Computed values

Within PBE, ordered RbSn0.5Ge0.5I3 (P4/mmm) is found to have a calculated band gap of 0.00 eV. When CaCl2 (Pnnm) is measured, the band gap is 10.5 eV (single crystal, XPS and quantum yield). Within HSE06, calcium dichloride (Fm-3m) is found to have a calculated smallest direct gap of 6.285 eV. ordered Hf0.25Zr0.75O2 (P-42m) ((001) biaxial strain, ε_∥ = +2%, ε_⊥ = 0) was studied in PBEsol, where its mean distance to the nearest neighbour equals 2.081 Å and its shortest distance from Zr to its first shell of neighbours equals 2.092 Å. GaIn2PAs2 (Imm2) was studied in PET-OMat-S (machine-learned potential), where its lowest optical phonon at the zone centre (negative if imaginary) equals 51.17 cm⁻¹. Al2LuScO6 (P21/c) was studied in PBEsol, where its mean electron mass equals 0.43 m_e. Within HSE06@PBE, SnHfSi2O8 (P3) (pressure: 4 GPa) is found to have a calculated smallest direct gap of 5.429 eV. Experiment gives PbSe (Fm-3m) a band gap of 0.27 eV (approximate). Within LDA, lead monoselenide (I4/mmm) is found to have a calculated band gap of 0.00 eV. Within PBE, CSiO4 (F-43m) is found to have a Poisson's ratio (Hill average) of 0.326, a longitudinal speed of sound in a polycrystal of 11.30 km/s, a transverse speed of sound in a polycrystal of 5.738 km/s and an elastic Debye temperature of 803.2 K. WTaSe4 (P-3m1) ((0001) biaxial strain, ε_∥ = +1%, ε_⊥ = 0) was studied in r2SCAN+rVV10, where its density of states within about 0.4 eV of the Fermi level equals 0.341 states/eV per atom. Experiment gives unstrained ZnTe (zinc blende, F-43m) a band gap of 2.25 eV. Within HSE06@PBE, zinc telluride (under biaxial strain of -1.5% in the (001) plane) is found to have a calculated band gap of 1.94 eV. Within RPBE, ordered Mg0.5Cd0.25Zn0.25Se (P4mm) (remark: without LO-TO splitting) is found to have a top optical phonon of 221 cm-1. Within GFN1-xTB (tight binding), ordered AlP0.5As0.25Sb0.25 (R3m) is found to have a lowest optical phonon at the zone centre (negative if imaginary) of 14.32 cm⁻¹. In experiments on NiSi2 (Fm-3m), the volume is 13.17 Å³/atom (diffraction). nickel disilicide (I4/mmm) was studied in GFN1-xTB (tight binding) (remark: doubtful: it relaxed to a cell whose proportions differ from the given one's by over 8%), where its volume equals 15.3 Å³/atom. Ba3HfTi2O9 (Amm2) was studied in revPBE (remark: doubtful: it includes the strain energy of another functional's geometry), where its energy of formation equals -2.94 eV/atom. Cr2AgK3O8 (P-3m1) was studied in SevenNet-0 (machine-learned potential), where its lowest optical phonon at the zone centre (negative if imaginary) equals -34.51 cm⁻¹. Within MACE-MPA-0 (machine-learned potential), ordered Mg0.8Zn0.2Se (C2/m) (remark: without LO-TO splitting) is found to have a top optical phonon of 255 cm-1. Measurements on unstrained ZnIr2B2 (I4/mmm) find a = 2.963, c = 12.621 Å (diffraction). Within PBE, ZnIr2B2 (I4/mmm) (under biaxial strain of -2.4% in the (001) plane) is found to have a lattice constant a of 2.917 Å, a lattice constant c of 13.10 Å, a density of 14.05 g/cm³, a mean distance to the nearest neighbour of 2.218 Å, a shortest distance from Ir to its first shell of neighbours of 2.147 Å and a longest distance from Ir to its first shell of neighbours of 2.147 Å. Zr2GeSiO8 (P3) was studied in PBEsol, where its mean electron mass equals 0.79 m_e. Within LDA, Al3Zn2Ni5 (P4/mmm) is found to have a volume of 11.2 Å³/atom. ordered Ba0.75Sr0.25Te (Pm-3m) was studied in PBE, where its mean electron mass equals 0.36 m_e. Within PBE, Ni2Lu Laves phase (Fd-3m) (uniaxial [001] strain of -1.6%) is found to have a density of states within about 0.2 eV of the Fermi level of 0.674 states/eV per atom, an energy relative to the unstrained cell of 1.461 meV/atom and a uniaxial stress, positive in tension of -1.785 GPa. CuCs2F6 (Fm-3m) was studied in rSCAN, where its density of states within about 0.2 eV of the Fermi level equals 0.594 states/eV per atom, its spin polarisation near the Fermi level equals 100 % and its largest spin moment on one atom equals 0.597 μB. Within PET-OMat-S (machine-learned potential), Al2TiTa (I4/mmm) is found to have a volume of 16.4 Å³/atom. Within LDA, fluorite-type LuH2 (Fm-3m) is found to have a bulk modulus of 105 GPa.